Q: What does revTPSS give for cubic praseodymium hexaboride in Pm-3m?
A: The cell volume per atom is 10.0 Å3/atom.
In the lab, it shows a volume of 10.00 Å³/atom (diffraction).

Q: What does r2SCAN give for triclinic SnAu2K2S4 in P-1?
A: The cell volume per atom is 27.6 Å3/atom.
In experiments on SnAu2K2S4 (P-1), the volume is 26.85 Å³/atom (diffraction).

Task: estimate the vdW-DF3-opt2 result for tetragonal AuHf in P4/nmm.
Answer: cell volume per atom 19.1 Å3/atom

Task: estimate the revTPSS result for monoclinic osmium digermanide in C2/m.
Answer: cell volume per atom 15.4 Å3/atom

Task: estimate the r2SCAN+D3 result for tetragonal SCOC in I4/mmm.
Answer: cell volume per atom 17.3 Å3/atom
Measurements on it find a volume of 17.63 Å³/atom (diffraction).

Q: What does PBE+D3 give for monoclinic KClO3 in P21/m?
A: The cell volume per atom is 17.6 Å3/atom.
As measured, KClO3 (P21/m) has a volume of 17.05 Å³/atom (diffraction).

Task: estimate the optB88-vdW result for orthorhombic Sr4V2O21Se6 in Fdd2.
Answer: cell volume per atom 14.9 Å3/atom
In experiments on it, the volume is 14.90 Å³/atom (296 K, diffraction).

Task: estimate the B3LYP result for rhombohedral chromic bromide (remark: it relaxed far from the starting structure).
Answer: cell volume per atom 47.6 Å3/atom
In the lab, it shows a volume of 25.74 Å³/atom (diffraction).

Task: estimate the PET-OMat (a learned potential that was trained on PBE), at its own relaxed structure and not DFT's result for CrB-type nickel monoboride.
Answer: cell volume per atom 8.0 Å3/atom
Experiment gives NiB (Cmcm) a volume of 8.02 Å³/atom (diffraction).

Q: What does PBE give for orthorhombic Ho2Ba3P4S16 in Pbcn?
A: The cell volume per atom is 25.8 Å3/atom.
As measured, it has a volume of 24.58 Å³/atom (293 K, diffraction).

Task: estimate the r2SCAN+D4 result for zincblende copper monobromide.
Answer: cell volume per atom 22.3 Å3/atom
In the lab, CuBr (F-43m) shows a volume of 23.03 Å³/atom (diffraction).

Task: estimate the PBE0 result for double perovskite NbAlCa2O6.
Answer: cell volume per atom 11.0 Å3/atom